Calculated properties

1. rhombohedral BaZrO3 [#148]: PBEsol V/N 16.1 Å³/atom; vs experiment: BaZrO3 (Pm-3m): volume = 14.73 Å³/atom (diffraction)
2. triclinic C9H5N [#2], at 1.5 GPa: r2SCAN+rVV10 (remark: doubtful) CBM effective mass 2.52 m_e